DFT results

Formula & Symmetry & System & Theory & Remark & Result & expt. \\
\hline
ordered Si$_{0.5}$Sn$_{0.5}$ & #51 & - & r2SCAN & doubtful & density of states N(E) averaged over approximately E$_{F}$ ± 0.2 eV 0.035 states/eV per atom & - \\
Mg3Sb2 & P-3m1 & - & r2SCAN & - & unit cell dimension a 4.568 angstrom; lattice constant c 7.244 angstrom; mass per unit volume 4.014 g/cm3; mean nearest-neighbour distance 2.879 angstrom; shortest Sb–X distance (X in the first shell) 2.819 angstrom; largest Sb–ligand distance in the first coordination shell 3.115 angstrom & a = 4.573, c = 7.229 Å (trigonal A-type La2O3 structure, 298 K), density 4.088 g/cm³ (298 K) \\
Sn$_{3}$SeO$_{6}$ & #2 & +1.6% biaxial strain in (001), no Poisson relaxation & rev-vdW-DF2 & doubtful & directional harmonic mean hole mass ⟨1/m$_{h}$*⟩⁻¹ 2.423 m₀ & - \\
NbTaO$_{5}$ & #11 & ε_[010] = +1.2%, uniaxial & PBE & - & V/N 14 Å^3/atom & - \\
LiAu & #221 & at the lattice parameters of AuMg & PBE & - & density of states N(E) averaged over approximately E$_{F}$ ± 0.2 eV 0.222 states/eV per atom; mean carrier speed at the Fermi energy 10.97 10⁵ m/s; c$_{11}$ 17.58 GPa; c$_{12}$ 22.21 GPa; c$_{44}$ 22.60 GPa & - \\
Ta2NbSbO10 & Pm & +1% uniaxial strain along [100] & PBE & - & V/N 14 Å^3/atom & - \\
Cu$_{5}$Au$_{3}$Sb$_{8}$ & #164 & - & vdW-DF-cx & - & V/N 21 Å^3/atom & - \\
InN & - & -1.5% biaxial strain parallel to (0001) & revPBE & - & calculated E$_{g}$ 0.0 eV & unstrained InN (P63mc): band gap 0.7 eV (photoluminescence) \\
ordered Zr$_{0.5}$Ti$_{0.5}$O$_{2}$ & #119 & -3% biaxial strain parallel to (001) & PBEsol & - & lowest zone-centre optic mode frequency (negative when imaginary) 71.88 cm⁻¹ & - \\
In$_{4}$AlP$_{4}$Bi & #8 & - & PBE & - & V/N 27 Å^3/atom & - \\
MnSb & #194 & Pnma symmetry before optimization & r2SCAN & doubtful: it includes the strain energy of another functional's geometry & total energy with respect to the P63/mmc structure -2.86 meV/atom & - \\
PbZnO$_{2}$ & #99 & ε_[100] = -1%, uniaxial & optB88-vdW & - & calculated direct gap E$_{g}$,dir 2.070 eV & - \\
CoZnO2 & R-3m & started as R-3m & PBEsol & doubtful & spin polarisation near the Fermi level -99.73 % & - \\
NiPt$_{2}$PdSi$_{4}$ & #6 & at a pressure of 2 GPa & r2SCAN & - & density of states N(E) averaged over approximately E$_{F}$ ± 0.2 eV 0.256 states/eV per atom & - \\
SeS$_{2}$ & #5 & +2% biaxial strain parallel to (010) & LDA & - & V/N 21 Å^3/atom & - \\
FePdNi & Imm2 & - & WC & - & density of states N(E) averaged over approximately E$_{F}$ ± 0.2 eV 0.717 states/eV per atom; mean carrier speed at the Fermi energy 3.780 10⁵ m/s; spin polarisation near the Fermi level -55.91 %; maximum local spin moment 2.872 μB & - \\
W2MoZrS8 & P-6m2 & - & optB88-vdW & doubtful: it includes the strain energy of another functional's geometry & enthalpy of formation -1.1 eV/atom & - \\
rhombohedral graphite (C) & R-3m & started as C2/m & rev-vdW-DF2 & - & G$_{VRH}$ 116.6 GPa; VRH Young's modulus 281.1 GPa; c$_{11}$ 1059 GPa; c$_{12}$ 189.7 GPa; c$_{13}$ -3.95 GPa; c$_{33}$ 40.48 GPa & C (diamond, Fd-3m): shear modulus 535 GPa (Voigt-Reuss-Hill average), Young's modulus 1000 GPa (type IIa) \\
Pd$_{3}$Ti$_{3}$GeSi$_{2}$ & #189 & -3.6% biaxial strain in (0001), no Poisson relaxation & PET-OMat-S (machine-learned potential) & - & energy difference ΔE with respect to the unstrained lattice 47.46 meV/atom; ⟨σ$_{∥}$⟩ (tension positive) -15.22 GPa & - \\
GaMnPt$_{2}$ & #225 & - & PBEsol & - & V/N 14 Å^3/atom & - \\
LiBF$_{4}$ & #63 & - & PBEsol+U & doubtful: it relaxed to a cell whose proportions differ from the given one's by over 8% & V/N 10 Å^3/atom & LiBF4 (P3121): volume 12.67 Å³/atom (200 K, diffraction) \\
CdSnO$_{2}$ & #8 & at the lattice parameters of SnZnO$_{2}$ & PBE+D3(BJ) & - & calculated direct gap E$_{g}$,dir 1.315 eV & - \\
CaNi2P2 & I4/mmm & +2.4% uniaxial strain along [001] & PBEsol & - & unit cell dimension a 3.838 angstrom; lattice constant c 9.481 angstrom; mass per unit volume 5.218 g/cm3; mean nearest-neighbour distance 2.401 angstrom; shortest Ca–X distance (X in the first shell) 2.957 angstrom; largest Ca–ligand distance in the first coordination shell 3.050 angstrom & unstrained CaNi2P2 (I4/mmm): a = 3.916, c = 9.363 Å \\
MoW$_{2}$O$_{9}$ & #65 & - & revTPSS & doubtful: it includes the strain energy of another functional's geometry & enthalpy of formation -1.9 eV/atom & - \\